First-principles data

DFT (r2SCAN) run on L12 VNi3 finished: heat of formation = -0.16 eV atom⁻¹
r2SCAN+rVV10, harmonic run on HgAu2Se2 [#12] finished: frequency of the lowest-lying optic mode at the Brillouin-zone centre (r²SCAN, imaginary taken as negative) = 30 cm⁻¹, highest q = 0 phonon frequency from the analytic part of the r2SCAN dynamical matrix = 241 cm⁻¹, min. cell-doubling phonon freq. (r2SCAN, imaginary as negative) = 2 cm⁻¹, largest-magnitude imaginary frequency in the r2SCAN phonon spectrum (shown as negative, 0 if none) = 0 cm⁻¹, highest phonon frequency calculated with r2SCAN = 246 cm⁻¹, centre of gravity of the r²SCAN vibrational density of states = 113 cm⁻¹
DFT (r2SCAN) run on Sr(N3)2 (strontium diazide) [#70] finished: calculated VBM–CBM gap = 4.12 eV
DFT (r2SCAN) run on ThCoP [#194] finished: D_calc = 9.90 g/cm^3, ΔE vs. competing phases = 53 meV/atom, atomisation energy per atom = 5.79 eV atom⁻¹, DOS at EF = 0.73 per eV per atom
r2SCAN+U run on SrCr2O4 [Fd-3m] finished: heat of formation = -2.52 eV atom⁻¹
DFT (r2SCAN) run on RbCuNiF6 [#216] finished: volume per atom = 13.2 Å³ per atom
DFT (r2SCAN) run on Ni2Pd4CuZn [#123] finished: D_calc = 10.47 g/cm^3, ΔE vs. competing phases = 59 meV/atom, atomisation energy per atom = 4.05 eV atom⁻¹, DOS at EF = 0.67 per eV per atom
DFT (r2SCAN) run on NiPdGe2 [Pmn21] finished: modulus of rigidity = 56 GPa, E = 148 GPa
HSEsol run on Cs2PdAs2 [Cmcm] finished: heat of formation = -0.64 eV atom⁻¹
DFT (r2SCAN) run on Tl2HfCl6 (thallium hexachlorohafnate) [#225] finished: volume per atom = 28.1 Å³ per atom
DFT (r2SCAN) run on YPd2Cd [#225] finished: heat of formation = -0.75 eV atom⁻¹
r2SCAN+D4 run on AlTeI7 [#7] finished: heat of formation = -0.41 eV atom⁻¹
HSEsol run on Na2ThS3 [#71] finished: calculated minimum vertical gap between the valence and conduction bands = 3.45 eV, D_calc = 4.45 g/cm^3, ΔE vs. competing phases = 16 meV/atom
DFT (r2SCAN) run on CsAlSeI2 [#71] finished: electronic part of the relative permittivity at the r²SCAN level = 3.47
G₀W₀@r2SCAN, before the exciton run on defect pyrochlore potassium metatantalate finished: calculated G0W0 band gap without excitonic effects = 5.17 eV
r2SCAN+U fit to orders, Monte Carlo run on K2NiMnCl6 [#123] finished: antiferromagnetic ordering temperature T_N by total-energy mapping = 233 K
DFT (PBE) run on YNi2Al3 [#191], NSP calculation finished: D_calc = 4.97 g/cm^3, atomisation energy per atom = 4.64 eV atom⁻¹, DOS at EF = 0.51 per eV per atom
DFT (r2SCAN) run on Eu2Al3Sn3 [#47] finished: maximum local magnetic moment = 6.76 μB, spontaneous magnetization = 0.00 T, absolute DOS spin polarization at EF = 0.0 %, ferromagnetic stabilization energy relative to the lowest competing magnetic order = -28 meV per magnetic atom
DFT (r2SCAN) run on PdSe2I [#51] finished: heat of formation = -0.22 eV atom⁻¹
DFT (r2SCAN) run on Pd6Au2B [#225] finished: volume per atom = 14.8 Å³ per atom
DFT (r2SCAN) run on GaVO4 (gallium orthovanadate) [#82] finished: D_calc = 2.64 g/cm^3, ΔE vs. competing phases = 40 meV/atom, atomisation energy per atom = 5.41 eV atom⁻¹
r2SCAN+rVV10 run on Tl2Cd3PoTe3 [#11] finished: calculated VBM–CBM gap = 0.77 eV
DFT (r2SCAN) run on Li2B2S5 [#42] finished: volume per atom = 20.3 Å³ per atom; vs measured: Li2B2S5 (Cmcm): volume 19.45 Å³/atom (diffraction)
DFT (r2SCAN) run on VCoBe2 [#139], NSP calculation finished: volume per atom = 9.6 Å³ per atom
r2SCAN+U run on VO2 (vanadium(IV) oxide) [#29] finished: maximum local magnetic moment = 0.84 μB, spontaneous magnetization = 0.40 T
DFT (PBE) run on NaYS2 (sodium yttrium sulfide) [#166] finished: modulus of rigidity = 29.6 GPa, E = 73 GPa
DFT (r2SCAN) run on YRhIr2B2 [#65] finished: volume per atom = 13.3 Å³ per atom
DFT (PBE) run on MoNiP [P-62m] finished: magnetization M = 0.00 μ_B/atom
DFT (r2SCAN) run on ordered Na0.8Li0.2F [#139] finished: D_calc = 2.82 g/cm^3, ΔE vs. competing phases = 35 meV/atom, atomisation energy per atom = 3.99 eV atom⁻¹
DFT (r2SCAN) run on Li4CoFeO6 [Cm] finished: volume per atom = 10.6 Å³ per atom
DFT (PBE) run on NaYIn2F6 [Fm-3m] finished: heat of formation = -2.80 eV atom⁻¹
DFT (r2SCAN) run on Cr2NbSbO8 [#44] finished: volume per atom = 10.8 Å³ per atom